Compound; Symmetry; System; Theory; Remark; Result; experiment
Sn₂S₃Se; No. 156; (0001)-plane biaxial strain: +2%, cell clamped out of plane; GW (G0W0 from PBE); -; computed direct gap E_g,dir 1.667 eV; -
Al₄CuRu; No. 65; under biaxial strain of +2% in the (100) plane; LDA; -; "a 4.325 Å; lattice parameter b 8.484 Å; lattice parameter c 4.552 Å; crystal density 5.418 g cm⁻³; ⟨d_NN⟩ 2.539 Å; shortest Cu–X distance (X in the first shell) 2.521 Å"; -
LaAgCrO4; P4/nmm; -; r2SCAN; -; magnetic moment 0.3 μ_B/atom; -
Ta2Nb4CN2; C2; +0.5% uniaxial strain along [001]; PBE; -; "electronic density of states near the Fermi level (within about 0.2 eV) 0.333 states/eV per atom; energy difference ΔE with respect to the unstrained lattice 0.331 meV atom⁻¹; uniaxial normal stress (compression negative) 1.750 GPa"; -
L11 PtCo; No. 166; -; PBE; -; "electronic density of states near the Fermi level (within about 0.2 eV) 1.008 states/eV per atom; average v_F 4.062 10⁵ m/s; spin polarisation near the Fermi level -63.40 %; highest spin magnetic moment among all atomic sites 1.881 μ_B"; PtCo (P4/mmm): ordered moment = 1.7 μB (for Co, on a powder)
Sb₄SeTe₅; No. 1; -; HSE06@PBE; -; computed direct gap E_g,dir 0.342 eV; -
Al₂GaInP₄; No. 25; -; r2SCAN; -; average volume per atom 22 Å³/atom; -
Ga₂CdSe₄; No. 5; -; PBEsol; -; average volume per atom 25 Å³/atom; Ga2CdSe4 (I-4): volume = 25.28 Å³/atom (diffraction)
α-GeS; -; under biaxial strain of -1% in the (100) plane; rev-vdW-DF2; -; conduction-band effective mass 0.25 m0; -
Al₃ScC₃; No. 194; under biaxial strain of +1.5% in the (0001) plane; HSEsol; -; computed band gap E_g 0.6 eV; -
AgTi₂; No. 139; -; PET-OMat-S (machine-learned potential); -; average volume per atom 17 Å³/atom; -
Al₂PAs; No. 115; -; AM05; -; E_form -0.5 eV per atom; -
HfZr₃O₈; No. 115; under biaxial strain of +2.25% in the (001) plane; HSE06@PBE; -; computed band gap E_g 5.7 eV; -
VZrNbN₃; No. 42; -; MACE-MPA-0 (machine-learned potential); -; Debye temperature from elastic constants 559.3 K; -
CdZnSe2; P-4m2; -; Stillinger-Weber (force field); -; structural energy difference relative to the P3m1 form -5.67 meV atom⁻¹; -
RbCsH₂; No. 166; -; PBE+SOC; -; computed band gap E_g 2.5 eV; -
VWN2; Pmm2; -2.4% uniaxial strain along [001]; PET-OMat-S (machine-learned potential); -; "energy difference ΔE with respect to the unstrained lattice 9.735 meV atom⁻¹; uniaxial normal stress (compression negative) -13.87 GPa"; -
Ta4WN5; P-6m2; -2% uniaxial strain along [0001]; PET-OMat-S (machine-learned potential); -; "energy difference ΔE with respect to the unstrained lattice 9.352 meV atom⁻¹; uniaxial normal stress (compression negative) -14.08 GPa"; -
SnGe4SiN8; R3m; -; PBEsol; -; average volume per atom 10 Å³/atom; -
Li₃N; No. 191; -; GW (G0W0 from PBE); -; computed direct gap E_g,dir 2.050 eV; -
AlGa₄InN₆; No. 8; uniaxial strain ε = +1% along [100]; GFN1-xTB (tight binding); -; "energy difference ΔE with respect to the unstrained lattice 0.507 meV atom⁻¹; uniaxial normal stress (compression negative) 1.213 GPa"; -
InAlSb2; Pmn21; +0.75% biaxial strain in the (100) plane; SevenNet-l3i5 (machine-learned potential); -; "energy difference ΔE with respect to the unstrained lattice 0.750 meV atom⁻¹; average of the two in-plane principal stresses (tension taken as positive) 0.484 GPa"; -
Ga₅In₃P₈; No. 6; -; vdW-DF-C09; -; conduction-band effective mass 0.14 m0; -
CrAsCl; P3m1; -; r2SCAN+rVV10; not the ground state; "electronic density of states near the Fermi level (within about 0.2 eV) 0.739 states/eV per atom; average v_F 2.366 10⁵ m/s; spin polarisation near the Fermi level 64.17 %; highest spin magnetic moment among all atomic sites 3.455 μ_B"; -
NaO₃Cl; No. 11; -; HSE06@PBE; -; computed direct gap E_g,dir 6.813 eV; -
In₈Te₂Se₅S; -; ultrathin sheet, uniaxially strained in-plane by +3%, normal to a shortest lattice vector; PBE+D3(BJ); -; conduction-band effective mass 0.17 m0; -
AlNiCo; No. 156; (101̄0)-plane biaxial strain: -2.25%, cell clamped out of plane; PBEsol; -; magnetic moment 0.2 μ_B/atom; -
MoSSe; No. 164; under biaxial strain of -4.5% in the (0001) plane; LDA; without LO-TO splitting; maximum zone-center phonon frequency (no LO-TO splitting) 461 cm^-1; MoSSe (Janus 2H-type monolayer, P3m1): highest zone-centre phonon = 444 cm⁻¹ (monolayer, 10 K, Raman)
VInO₃; No. 62; -; PET-OMat-S (machine-learned potential); without LO-TO splitting; maximum zone-center phonon frequency (no LO-TO splitting) 643 cm^-1; -
SnTiBa₂O₆; No. 123; -; HSEsol; -; computed direct gap E_g,dir 3.309 eV; -
ZrP₂S₆; No. 43; -; revPBE; -; orientationally averaged effective hole mass (harmonic average) 1.804 m0; -
β-MoGe₂; No. 139; (001)-plane biaxial strain: +1%, cell clamped out of plane; PBE; without LO-TO splitting; maximum zone-center phonon frequency (no LO-TO splitting) 254 cm^-1; -